cesium bismuth fluoride (CsBiF₆) (space group No. 148) by r2SCAN+rVV10 → net magnetic moment 0.0 μB/atom
CCr₂Si₂Y (space group No. 123) by r2SCAN meta-GGA → share of sunlight that a flat surface absorbs 48 %, plasmonic quality −ε1/ε2 at 532 nm 0.00, reflectance at 532 nm 48 %, transmittance of daylight through a film 10 nm thick 26 %, contrast of the reflectance between polarisations at 532 nm 2 points
Ac2O2(C4O4) (space group C2/m) by r2SCAN+rVV10 → net magnetic moment 0.0 μB/atom
barium nickel sulfide (BaNiS₂) (space group No. 129) by r2SCAN+rVV10 → net magnetic moment 0.0 μB/atom
HgSn(BO3)2 (space group R-3) by r2SCAN meta-GGA → shear modulus 40.6 GPa, Young's modulus 111 GPa
sulvanite-type Cu3TaS4 (space group P-43m) by an independent-particle absorption spectrum (r2SCAN+rVV10, shifted to HSE06's gap) → birefringence at 589 nm 0.000, refractive index at 589 nm 2.66, calculated height of the onset of absorption above the band gap 0.52 eV; vs experiment: Cu3TaS4 (P-43m): refractive index 2.19 (film, at 852 nm, optical interference fringes)
Cu₂GeO₄Zn (space group No. 21) by HSE06 hybrid DFT → formation energy -1.2 eV/atom
Nb₃PTe₃ (space group No. 176) by r2SCAN meta-GGA → net magnetic moment 0.0 μB/atom
lithium barium bismuth antimonide (LiBa₂Bi₂Sb) (space group No. 107) by r2SCAN+rVV10 → net magnetic moment 0.0 μB/atom
Y3Os8B6 (space group Fmmm) by r2SCAN meta-GGA → volume 14 Å³/atom
intermetallic Ac₃TiBi₅ (space group No. 193) by r2SCAN+rVV10 → density 10.24 g/cm³, energy above competing phases -15 meV/atom, cohesive energy 4.18 eV/atom, states at Fermi level 0.29 per eV per atom
CPbSc₂ MAX phase by r2SCAN meta-GGA → share of sunlight that a flat surface absorbs 48 %, plasmonic quality −ε1/ε2 at 800 nm 0.00, reflectance at 800 nm 54 %, transmittance of daylight through a film 10 nm thick 31 %, contrast of the reflectance between polarisations at 800 nm 19 points, ratio of the second-greatest to the greatest of the three principal plasma energies 1
LiThSb (space group P4/nmm) by r2SCAN meta-GGA → net magnetic moment 0.0 μB/atom
zirconium selenide (ZrSe₂) (space group No. 166) by r2SCAN+D4 → highest vibration at Γ, without the longitudinal shift 250 cm⁻¹, frequency of the strongest Raman line 194 cm⁻¹, scattering efficiency of the strongest Raman line above 50 cm⁻¹ 7157.4 10⁻⁹ per cm and steradian, scattering efficiency of all the Raman lines above 50 cm⁻¹, longitudinal ones aside 9242.3 10⁻⁹ per cm and steradian, share of the strongest Raman line in the area of all above 50 cm⁻¹, longitudinal ones aside 77 %
Heusler GeLiNi₂ by r2SCAN meta-GGA → net magnetic moment 0.0 μB/atom
AsCsKP₂ (space group No. 69) by HSE06 hybrid DFT → calculated least direct gap 1.17 eV